- MnMgTeO<sub>6</sub> (space group P312, No. 149), at 8 GPa: PBEsol (remark: not the ground state) hole eff. mass (directional harmonic avg.) 2.752 m₀, maximum site-projected spin moment 2.620 Bohr magnetons, magnetocrystalline anisotropy per atom (positive favours an easy axis over an easy plane) 0.014 meV atom⁻¹, magnetocrystalline anisotropy energy density (positive for an easy axis) 0.220 MJ/m³, orbital magnetic moment μ<sub>L</sub> of the most magnetic species -0.020 Bohr magnetons
- SrHfN2O8 (space group P-3): HSE06 onset of the high-absorption region (α ≥ 10/μm) 5.867 eV, reflectance (589 nm) 9.019 %, refractive index n (λ = 589 nm) 1.858, extinction coefficient κ (λ = 589 nm) 0.000, refractive index n (λ = 193 nm) 2.249, extinction coefficient κ (λ = 193 nm) 0.420
- In6S7 (space group P21/m), +1.6% uniaxial strain along [010], other dimensions held: r2SCAN calculated minimum direct energy gap 0.508 eV; vs measured: unstrained In6S7 (P21/m): band gap = 0.93 eV (optical band-edge spectroscopy)
- WNi4 (space group I4/m): HSE06 (remark: doubtful: it includes the strain energy of another functional's geometry) ΔH<sub>f</sub> 0.06 eV atom⁻¹
- WMoGeSi3 (space group P4mm), +0.75% biaxial strain in the (001) plane: PET-MAD-S 1.6 (machine-learned potential) mean atomic volume 13.9 Å^3/atom
- Pd<sub>4</sub>TiMg (space group Cmmm, No. 65): SevenNet-0 (machine-learned potential) (remark: doubtful: it relaxed to a cell whose proportions differ from the given one's by over 8%) G<sub>H</sub> 21.86 GPa, Young's modulus (Voigt–Reuss–Hill average) 62.30 GPa, Poisson's ratio (Voigt–Reuss–Hill average) 0.425, longitudinal wave velocity of the polycrystalline aggregate 4.375 km s⁻¹, shear sound speed (polycrystalline) 1.579 km s⁻¹, θ<sub>D</sub>^el 213.2 K
- calcium pyroniobate (space group C2/m, No. 12), (001)-plane biaxial strain: +1%: HSE06+BSE binding energy E<sub>bind</sub> of the lowest momentum-direct exciton 1.631 eV, lowest optically allowed excitonic transition energy 4.303 eV, refractive index n at 589 nm with electron-hole interaction 1.975; vs measured: unstrained Ca2Nb2O7 (P21): refractive index = 2.16 (single crystal, middle principal value)
- Cu<sub>2</sub>NbTi<sub>3</sub> (space group P4/mmm, No. 123): OFR2 density of states N(E) averaged over approximately E<sub>F</sub> ± 0.2 eV 1.474 states/eV per atom
- Ga<sub>4</sub>In<sub>3</sub>P<sub>6</sub>As (space group Cm, No. 8), -2.25% equibiaxial strain in (100), other strain components zero: r2SCAN mean nearest-neighbour (NN) spacing 2.372 angstrom, smallest first-neighbour distance of phosphorus 2.313 angstrom, distance from phosphorus to the furthest atom in its first coordination sphere 2.519 angstrom
- ZnPb<sub>2</sub>CdO<sub>4</sub> (space group Imm2, No. 44), at 2.5 GPa: HSE06 average electron effective mass 0.26 m₀
- AuIF<sub>6</sub> (space group Immm, No. 71): PBEsol mean atomic volume 21.1 Å^3/atom
- TiSe<sub>5</sub> (space group Cmcm, No. 63): mBEEF reflectance (589 nm) 47.73 %, refractive index n (λ = 589 nm) 2.426, extinction coefficient κ (λ = 589 nm) 2.613, refractive index n (λ = 193 nm) 1.008, extinction coefficient κ (λ = 193 nm) 1.495